DFT results

Mg2PdZn [P4/mmm], -0.5% uniaxial strain along [001]
functional: DFT (PBE)
cell volume per atom: 17.0 Å³ per atom

HgK2F2Cl2 [I4/mmm]
functional: PET-MAD-S 1.6 (machine-learned potential)
cell volume per atom: 27.4 Å³ per atom

Ga2AsBr [R3m], +1% biaxial strain parallel to (0001)
functional: rev-vdW-DF2
cell volume per atom: 28.6 Å³ per atom

cryolite-type Na3LuF6 [P21/c]
functional: PET-MAD-S 1.6 (machine-learned potential)
cell volume per atom: 13.5 Å³ per atom

cubic CaF2
functional: DFT (PBEsol)
cell volume per atom: 13.3 Å³ per atom
experiment: volume = 13.50 Å³/atom (100 K, diffraction)

ZrHfSi2 [Pmmn]
functional: PET-OMAD-S (machine-learned potential)
cell volume per atom: 17.5 Å³ per atom

SnZnSi2O6 [C2/c], +1.5% biaxial strain in the (100) plane
functional: DFT (PBEsol)
cell volume per atom: 13.7 Å³ per atom

AlGa2In3P6 [P3m1], -2.4% biaxial strain parallel to (0001)
functional: DFT (PBEsol)
cell volume per atom: 22.0 Å³ per atom

In3AuP4 [Pmmm]
functional: DFT (PBEsol)
cell volume per atom: 20.3 Å³ per atom

Mo4TaTi [Amm2], +2.4% strain applied along the [001] axis
functional: EAM (force field)
cell volume per atom: 16.4 Å³ per atom

Sn2HfGeO8 [Cmm2], -1.5% strain applied along the [100] axis
functional: DFT-LDA
cell volume per atom: 11.2 Å³ per atom

L11 PtPd
functional: MACE-MPA-0 (machine-learned potential)
cell volume per atom: 15.5 Å³ per atom

ordered Zr0.5Ti0.5Si [Pmn21], +0.8% biaxial strain parallel to (010)
functional: PET-OMat-S (machine-learned potential)
cell volume per atom: 16.5 Å³ per atom

Pt2CsTe3 [R-3m]
functional: DFT (PBEsol)
cell volume per atom: 32.4 Å³ per atom

SnNbS2 [P63/mmc], P = 4.5 GPa
functional: PET-OMAD-S (machine-learned potential)
cell volume per atom: 19.3 Å³ per atom
experiment: SnNbS2 (P63/mmc) at ambient pressure: volume = 20.78 Å³/atom (diffraction)

Pt2Mn3W3 [P-6m2]
functional: DFT (PBE)
cell volume per atom: 14.1 Å³ per atom